Simulation summary

fluorite-type CoSi2 (Fm-3m) by DFT (PBE) → C44 86.68 GPa; vs measured: C44 = 84 GPa (single crystal, 298 K, ultrasonic)
tetragonal TaVO5 (tantalum vanadium oxide) (#107) by CHGNet 0.3.0 (machine-learned potential) → mean atomic volume 17.5 A^3/atom; vs measured: TaVO5 (Pnma): volume = 16.19 Å³/atom (diffraction)
fcc Pd, (110) biaxial strain, ε = -1% by DFT (PBE) → mean atomic volume 15.3 A^3/atom; vs measured: unstrained Pd (Fm-3m): volume = 14.71 Å³/atom (diffraction)
rhombohedral Zr3Mo2N5 (zirconium molybdenum nitride) (#166) by DFT (PBEsol) → lattice constant a 3.168 angstrom, c-axis length 37.87 angstrom, crystal density 8.109 g/cc, mean nearest-neighbour (NN) spacing 2.212 angstrom, d_min(Mo–first shell) 2.191 angstrom, largest Mo–ligand distance in the first coordination shell 2.195 angstrom
AgHf2Sb3 (P-4m2) by DFT (r2SCAN) → mean atomic volume 22.8 A^3/atom
tetragonal Sr2HfTiO6 (strontium hafnium titanium oxide) (#123) by MACE-MPA-0 (machine-learned potential) → mean atomic volume 13.2 A^3/atom
tetragonal CaMgV2P4 (calcium magnesium vanadium phosphide) (#123) by MACE-MPA-0 (machine-learned potential) → lowest q = 0 optical phonon frequency ν_opt (minus sign if imaginary) -87.53 cm⁻¹
TaNbAl6 (C2/m), +2.4% uniaxial strain along [001], other dimensions held by DFT (r2SCAN) → mean nearest-neighbour (NN) spacing 2.713 angstrom, d_min(Ta–first shell) 2.718 angstrom, largest Ta–ligand distance in the first coordination shell 2.927 angstrom
BiFeO3 (C2/m) by revPBE (remark: not the ground state) → average DOS within approximately ±0.4 eV of the Fermi level 0.526 states/eV per atom, spin polarisation in the vicinity of the Fermi level -51.47 %, max. atomic spin moment m_s 3.276 Bohr magnetons; vs measured: BiFeO3 (rhombohedrally distorted perovskite, R3c): ordered moment = 4.11 μB (single crystal, for Fe)
orthorhombic MnCoPtNi intermetallic (#47), (001) biaxial strain, ε = +4.5% by PET-OMat-S (machine-learned potential) → mean atomic volume 13.1 A^3/atom
Y2GaN3 (I4/mmm) by DFT (PBEsol) → crystal density 6.131 g/cc, mean nearest-neighbour (NN) spacing 2.183 angstrom, lattice constant a 3.377 angstrom, c-axis length 13.76 angstrom, average Y-site bond length (6 nearest neighbors) 2.376 angstrom
HfMn6Ge6 (P6/mmm) by DFT (PBEsol) → crystal density 8.925 g/cc, mean nearest-neighbour (NN) spacing 2.500 angstrom, lattice constant a 5.036 angstrom, c-axis length 7.997 angstrom, average distance from the Ge site to its first coordination shell 2.682 angstrom
cubic Laves phase TiCo2 by DFT (PBEsol) → average DOS within approximately ±0.2 eV of the Fermi level 1.372 states/eV per atom
tetragonal W3MoO12 (tungsten molybdenum oxide) (#123) by PET-OMat-S (machine-learned potential) → mean atomic volume 14.2 A^3/atom
rhombohedral Hf4VC5 (hafnium vanadium carbide) (#166) by revPBE → average DOS within approximately ±0.2 eV of the Fermi level 0.282 states/eV per atom
ferroelectric LiNbO3 by DFT (PBEsol) (remark: doubtful) → conduction-band effective mass 1.31 mₑ
1T-PtSe2 (#164) by PBE+D3(BJ) → lattice constant a 3.772 angstrom, c-axis length 4.820 angstrom, crystal density 9.871 g/cc, mean nearest-neighbour (NN) spacing 2.526 angstrom; vs measured: a = 3.75, c = 5.06 Å (hexagonal), density = 9.53 g/cm³
LiPbSi (P63/mmc), on the lattice of LiPbGe by DFT (PBEsol) (remark: without LO-TO splitting) → ω_max(Γ) 289 cm⁻¹
tetragonal GdScSi4 (gadolinium scandium silicide) (#119) by DFT (PBEsol) → crystal density 4.869 g/cc, mean nearest-neighbour (NN) spacing 2.522 angstrom, lattice constant a 3.821 angstrom, c-axis length 14.70 angstrom, average Sc-site bond length (12 nearest neighbors) 2.993 angstrom
monoclinic ZrTiSe4 (zirconium titanium selenide) (#10), (100) biaxial strain, ε = -1% by DFT (LDA) → average DOS within approximately ±0.2 eV of the Fermi level 0.235 states/eV per atom, strain energy E_s 2.020 meV/atom, mean in-plane stress σ_∥ (positive = tensile) -1.478 GPa
monoclinic GaScIn2N4 (gallium scandium indium nitride) (#8) by DFT (PBE) → conduction-band effective mass 0.13 mₑ
rhombohedral Ge3Si3N8 (#146), +1.5% [0001] uniaxial strain by DFT (PBE) → lattice constant a 9.413 angstrom, c-axis length 5.883 angstrom, crystal density 4.571 g/cc, mean nearest-neighbour (NN) spacing 1.778 angstrom, d_min(Si–first shell) 1.748 angstrom, largest Si–ligand distance in the first coordination shell 1.798 angstrom
orthorhombic Mo2SSe3 (#31), (001) biaxial strain, ε = -0.8% by rev-vdW-DF2 → computed min. direct gap 1.131 eV
ZrPI, isolated sheet by DFT (PBEsol) (remark: doubtful) → ionisation energy 6.40 eV
trigonal GaBP2 (#156) by GW (G0W0 from LDA) → computed band-gap energy 1.11 eV
Ag2CuIn (P3m1), at 6 GPa by DFT (PBEsol) → average DOS within approximately ±0.4 eV of the Fermi level 0.290 states/eV per atom
SrCaO2 (P-6m2), +1% uniaxial strain along [1-100] by PBE+D3 → direction-averaged hole mass m_h (harmonic mean) 0.796 mₑ, strain energy E_s 0.670 meV/atom, uniaxial stress σ (positive in tension) 1.362 GPa
Al6P2As3Sb (Cm), -0.8% uniaxial strain along [001] by DFT (PBE) → lowest q = 0 optical phonon frequency ν_opt (minus sign if imaginary) 72.34 cm⁻¹
rhombohedral NiCoSi4 (nickel cobalt silicide) (#166) by DFT (PBE) → ΔE_f -0.44 eV atom⁻¹
rhombohedral K4CdAs2 (potassium cadmium arsenide) (#166) by DFT (PBEsol) (remark: without LO-TO splitting) → ω_max(Γ) 257 cm⁻¹
tetragonal Sr2SnTiO6 (strontium tin titanium oxide) (#123), under 3 GPa pressure by PET-OMat-S (machine-learned potential) → mean atomic volume 12.8 A^3/atom
monoclinic Sn3GeSe4 (#6), (001) biaxial strain, ε = +1% by r2SCAN+rVV10 → lattice constant a 4.621 angstrom, lattice parameter b 4.084 angstrom, c-axis length 11.32 angstrom, crystal density 5.787 g/cc, mean nearest-neighbour (NN) spacing 2.685 angstrom, d_min(Sn–first shell) 2.732 angstrom